DFT results

| Compound | Space group | Case | Theory | Remark | Result | measured |
|---|---|---|---|---|---|---|
| WVS4 | P-6m2 | - | DFT (PBEsol) | doubtful: it includes the strain energy of another functional's geometry | energy of formation -1.00 eV/atom | - |
| ordered Zr0.5Ti0.5VO4 | Imm2 | - | HSE06 hybrid DFT | - | net moment 0.17 μB/atom | - |
| La2Ag4ZnPb | R-3m | - | DFT (PBE) | - | energy of formation -0.27 eV/atom | - |
| CuCo3 | P-6m2 | - | DFT (PBE) | - | density of states within about 0.2 eV of the Fermi level 1.017 states/eV per atom; mean Fermi velocity 2.784 10⁵ m/s; spin polarisation near the Fermi level -69.33 %; largest spin moment on one atom 1.732 μB | - |
| sulvanite-type copper niobium sulfide | - | +2% axial strain in the [001] direction | DFT-LDA | - | volume 19.7 Å³/atom | unstrained Cu3NbS4 (P-43m): volume 20.80 Å³/atom (294 K, diffraction) |
| MnS | R-3m | - | DFT (PBE) | - | shear modulus (Hill average) 41.68 GPa; Young's modulus (Hill average) 106.1 GPa; elastic constant C11 136.9 GPa; elastic constant C12 46.82 GPa; elastic constant C13 52.31 GPa; elastic constant C33 125.0 GPa | - |
| SmB5P | P4mm | +3.6% axial strain in the [001] direction | DFT (PBE) | - | mean transverse strain -0.545 % | - |
| Na2MgF4 | I4/mmm | - | PBE+D3(BJ) | - | hole mass (harmonic mean over directions) 3.478 m_e; shear modulus (Hill average) 32.85 GPa; Young's modulus (Hill average) 82.89 GPa; elastic constant C11 119.5 GPa; elastic constant C12 20.86 GPa | - |
| ScLaO3 | C2/c | - | HSE06 hybrid DFT | - | theoretical smallest direct gap 5.737 eV | ScLaO3 (Pnma): band gap 6.0 eV (onset of optical conductivity) |
| o-hafnium oxide | Pca21 | +0.8% axial strain in the [100] direction | DFT (PBEsol) | - | theoretical band gap 4.35 eV | unstrained HfO2 (monoclinic, P21/c): band gap 6.0 eV (approximate) |
| PbZrO3 | Amm2 | - | DFT-LDA | - | volume 14.1 Å³/atom | volume 14.36 Å³/atom (diffraction) |
| Ta3TiSi8 | C222 | +2.4% axial strain in the [010] direction | MACE-MPA-0 (machine-learned potential) | - | energy relative to the unstrained cell 9.041 meV/atom; uniaxial stress, positive in tension 8.186 GPa | - |
| ordered PbZr0.5Ti0.5O3 | R3m | - | DFT (PBE) | - | energy relative to the I4mm structure 1.53 meV/atom | - |
| ordered ZrS1.25Se0.25Te0.5 | P3m1 | 2 GPa | rev-vdW-DF2 | - | volume 23.3 Å³/atom | - |
| copper pyrovanadate | C2/m | - | DFT (PBE) | - | largest spin moment on one atom 0.494 μB | Cu2V2O7 (Fdd2): ordered moment 0.84 μB (for Cu, 5 K, neutron powder diffraction) |
| fluorite-type lutetium dihydride | Fm-3m | (110) in-plane biaxial strain of -0.75% | PET-OMAD-S (machine-learned potential) | - | energy relative to the unstrained cell 0.599 meV/atom; mean in-plane stress, positive in tension -0.469 GPa | - |